formula, space group, system, functional, V/N [Å^3/atom], experiment
InSb, Pmmn, -, CHGNet 0.3.0 (machine-learned potential), 29.4, InSb (F-43m): volume = 33.85 Å³/atom (diffraction)
ScMnO3, R-3c, -, PBE, 10.7, -
NaLiH2, P4/mmm, "(001) biaxial strain, ε = -1%", PET-OMAD-S+D3(BJ) (machine-learned potential), 10.0, -
CuPt-ordered InGaSb2, -, -, PBEsol, 31.6, -
Cd3Zn, Pm-3m, -, PBEsol, 19.2, -
NbMoN, P3m1, -, TPSS, 13.1, -
NiAg3, Pm-3m, -, SevenNet-0 (machine-learned potential), 16.2, -
Al2YLuO6, P3m1, -, SevenNet-l3i5 (machine-learned potential), 12.4, -
NaBiF6, Fm-3m, -, MACE-MPA-0 (machine-learned potential), 22.8, NaBiF6 (R-3): volume = 16.36 Å³/atom (diffraction)
W2Mo2GeSi7, P4mm, +1.2% biaxial strain in the (001) plane, PET-OMat-S (machine-learned potential), 14.1, -
SnS, Cmce, -, LDA, 23.6, SnS (Pnma): volume = 24.54 Å³/atom (diffraction)
HgBe5Te6, Cm, -, PBEsol, 23.9, -
Ga3PAs2, P3m1, -, GFN1-xTB (tight binding), 23.5, -
Mo6Cu7, R-3m, "(0001) biaxial strain, ε = +3%", LDA, 13.2, -
wurtzite MgO, P63mc, -, LDA, 11.4, "MgO (Fm-3m): volume = 9.35 Å³/atom (300 K, diffraction)"
Bi2TiAlO6, Amm2, +2% axial strain in the [010] direction, PBEsol, 11.9, -
Ir3PdGeSi3, Pm, -, PBE, 15.1, -
Pb2NBr, R-3m, -, r²SCAN, 23.9, -
LiCdCoF6, P-31c, no spin, PBEsol, 11.4, -
TaVO5, Pmc21, -, PW91, 15.8, TaVO5 (Pnma): volume = 16.19 Å³/atom (diffraction)
CuNbO3, R-3c, -1% axial strain in the [11-20] direction, SevenNet-l3i5 (machine-learned potential), 11.4, unstrained CuNbO3 (C2/m): volume = 13.54 Å³/atom (diffraction)
β-pyrochlore CsOs2O6, -, -, PBE, 14.9, -
HfZrW2Mo2, Imm2, at p = 6 GPa, PBEsol, 17.4, -
rhombohedral graphite (C), R-3m, -, LDA, 8.5, volume = 8.74 Å³/atom (diffraction)
LaBe, Pm-3m, -, PBEsol, 22.4, -
Si2GeO6, C222, "(001) biaxial strain, ε = +2%", PBE, 15.1, -
LiInO2, P63/mmc, at p = 4 GPa, PBE, 13.4, -
Er2CuAl3, R-3m, +0.8% uniaxial strain along [0001], SevenNet-0 (machine-learned potential), 19.0, -
CaF2-type NiSi2, -, -0.75% axial strain in the [110] direction, GFN1-xTB (tight binding), 15.0, unstrained NiSi2 (Fm-3m): volume = 13.17 Å³/atom (diffraction)
MnMoAs2Cl2, Cm, -, rev-vdW-DF2, 19.4, -
PtFe, Pm-3m, at 7.5 GPa, EAM (force field), 12.0, PtFe (P4/mmm) at ambient pressure: volume = 13.80 Å³/atom (diffraction)
K2TaNbO6, P4/mmm, +3% uniaxial strain along [100], PET-OMat-S (machine-learned potential), 13.5, -